DFT results

PBE predicts that Y3ScIn4Ga4N12 (space group P3m1) (remark: doubtful: it includes the strain energy of another functional's geometry) has a formation energy of -0.41 eV per atom.

PBE gives Pt5CoSi2Ge (space group Pm, No. 6) (remark: doubtful: it includes the strain energy of another functional's geometry) a formation energy of -0.48 eV per atom.

rVV10 gives SiSCl2 (space group C2/m) a formation energy of -0.35 eV per atom.

WC gives Ta3NbC4 (space group Cmmm) (remark: doubtful: it includes the strain energy of another functional's geometry) a formation energy of -0.67 eV per atom.

SevenNet-0 (machine-learned potential) gives GaB3N2As2 (space group Pmm2, No. 25) (remark: doubtful: it includes the strain energy of another functional's geometry) a formation energy of 0.12 eV per atom.

PBE predicts that argutite (germanium(IV) oxide) (remark: doubtful: it includes the strain energy of another functional's geometry) has a formation energy of -1.59 eV per atom. Experimentally, it has a formation enthalpy of -580.1 kJ/mol (298.15 K).

PBE+D3(BJ) gives Sn2SSe3 (space group P-3m1, No. 164) (P-3m1 order with 25% unlike pairs) a formation energy of -0.40 eV per atom.

LDA predicts that HfZrGe2O8 (space group Cmm2, No. 35) (remark: doubtful: it includes the strain energy of another functional's geometry) has a formation energy of -2.87 eV per atom.

PBE predicts that BAl3PSbAs2 (space group Amm2, No. 38) has a formation energy of -0.23 eV per atom.

PET-OMAD-S (machine-learned potential) predicts that MoReS4 (space group P-6m2, No. 187) (remark: doubtful: it includes the strain energy of another functional's geometry) has a formation energy of -0.67 eV per atom.

LDA gives TiMoGe (space group R3m) (remark: doubtful: it includes the strain energy of another functional's geometry) a formation energy of 0.05 eV per atom.

SevenNet-0 (machine-learned potential) gives Tl2Al2SO3 (space group R-3m, No. 166) a formation energy of -1.83 eV per atom.

optB88-vdW predicts that MgLa6Al (space group P4/mmm, No. 123) (remark: doubtful: it includes the strain energy of another functional's geometry) has a formation energy of -0.11 eV per atom.

LAK gives TiPtSi (space group Pnma, No. 62) (remark: doubtful: it includes the strain energy of another functional's geometry) a formation energy of -1.02 eV per atom.

PBE predicts that GeBiSbS4 (space group I-4m2, No. 119) has a formation energy of -0.17 eV per atom.

vdW-DF-cx predicts that SnGeSe2 (space group Cmc2_1, No. 36) has a formation energy of -0.40 eV per atom.